First-principles data

DFT (LDA) gives orthorhombic intermetallic Hf$_{2}$GaAl (Cmmm) ((010) in-plane biaxial strain of +2%) (remark: doubtful) an average Fermi velocity of 4.331 10⁵ m/s.
Measurements on unstrained KCoO2 (P4/nmm) find a volume of 14.36 Å³/atom (diffraction). PET-OMat-S (machine-learned potential) predicts that tetragonal KCoO$_{2}$ (potassium cobalt oxide) (I-4) ((001) in-plane biaxial strain of +1.5%) has an atomic volume of 15.7 A^3/atom.
PBE+U predicts that orthorhombic Ca$_{2}$ScMnO$_{5}$ (calcium scandium manganese oxide) (Ima2) has a magnetic moment of 0.44 μB/atom.
revPBE predicts that an ultrathin sheet of SbAsN$_{2}$ has an ionisation energy of 4.71 eV.
DFT-PBEsol gives hexagonal Mg$_{2}$ZnO$_{3}$ (magnesium zinc oxide) (P-6m2) a theoretical min. direct gap of 2.358 eV.
DFT-PBEsol gives tetragonal Pb$_{2}$SSe (P4/mmm) (uniaxial [001] strain of +3%) (remark: without LO-TO splitting) an ω$_{max}$(Γ) of 92 cm⁻¹.
DFT-PBE predicts that hexagonal intermetallic TaZn$_{2}$ (P6$_{3}$/mmc) (remark: doubtful) has a N(E) within ~0.4 eV of E$_{F}$ of 0.506 states/eV per atom.
DFT-PBE gives rhombohedral Sn$_{2}$CGe (R3m) a N(E) within ~0.2 eV of E$_{F}$ of 0.191 states/eV per atom.
GFN1-xTB (tight binding) predicts that monoclinic Ga$_{2}$PAs (Cm) has a Debye temperature from elastic constants of 318.8 K.
DFT-r2SCAN gives an ultrathin sheet of ScTeCl (uniaxially strained by +2% along a shortest lattice vector) a theoretical band gap of 2.31 eV.
PET-OMat-S (machine-learned potential) gives AgMn3N (#115) (-1% biaxial strain in the (001) plane) (remark: doubtful) a strain-induced change in total energy of 1.403 meV/atom and a direction-averaged in-plane stress σ$_{ip}$ (positive for tension) of -1.739 GPa.
DFT-PBEsol predicts that hexagonal intermetallic CoTiSn (P6$_{3}$/mmc) has a N(E) within ~0.2 eV of E$_{F}$ of 0.879 states/eV per atom.
DFT-PBE predicts that trigonal CdMn$_{3}$Se$_{4}$ (cadmium manganese selenide) (P3m1) ((0001) in-plane biaxial strain of +1.6%) has an atomic volume of 27.3 A^3/atom.
r2SCAN+rVV10 gives rhombohedral intermetallic Fe$_{2}$Co$_{4}$InAl (R-3m) ((0001) in-plane biaxial strain of +2.4%) a largest atomic spin magnetic moment of 2.973 μ_B.
SevenNet-0 (machine-learned potential) gives ScYAl2As4 (I4/mmm) an elastic stiffness constant C$_{44}$ of 12.23 GPa, a Poisson's ratio (Hill) of 0.352, a polycrystalline longitudinal elastic wave velocity v$_{l}$ of 5.015 km/s, a polycrystalline transverse sound velocity of 2.396 km/s and a Debye temperature from elastic constants of 289.0 K.
PET-MAD-S 1.6 (machine-learned potential) predicts that trigonal W$_{2}$ZrC$_{3}$ (tungsten zirconium carbide) (P-3m1) has a bulk modulus B of 287 GPa.
DFT-r2SCAN gives NbMoAs4 (Cm) a d$_{min}$(Nb–first shell) of 2.653 Å and a maximum distance from Nb to its first-shell neighbors of 3.377 Å.
HSE06@PBE predicts that tetragonal Mg$_{2}$CdZnS$_{4}$ (magnesium cadmium zinc sulfide) (P4mm) (P = 4.5 GPa) has a theoretical band gap of 1.54 eV.
DFT-PBEsol predicts that monoclinic ScCu$_{2}$InO$_{4}$ (scandium copper indium oxide) (C2/m) (-3% (001) biaxial strain, out-of-plane dimension fixed) has a theoretical min. direct gap of 1.600 eV.
GFN1-xTB (tight binding) gives trigonal MoWS$_{3}$Se (P3m1) ((0001) in-plane biaxial strain of +1.5%) a strain-induced change in total energy of 4.913 meV/atom and a direction-averaged in-plane stress σ$_{ip}$ (positive for tension) of 2.913 GPa.
DFT (LDA) predicts that rhombohedral Al$_{4}$C$_{2}$Ge (R3m) (P = 8 GPa) has an atomic volume of 13.0 A^3/atom.
DFT-r2SCAN predicts that rhombohedral MnSe (manganese selenide) (R-3m) has an electron effective mass of 0.89 m0.
PET-OMAD-S (machine-learned potential) gives orthorhombic GeWO$_{5}$ (Amm2) a bulk modulus B of 191 GPa.
Measurements on unstrained Sr2Mn2O5 (Pbam) find a volume of 12.58 Å³/atom (diffraction). MACE-MPA-0 (machine-learned potential) gives orthorhombic Sr$_{2}$Mn$_{2}$O$_{5}$ (strontium manganese oxide) (Pbam) ((010) in-plane biaxial strain of +0.75%) (remark: not the ground state) an atomic volume of 13.4 A^3/atom.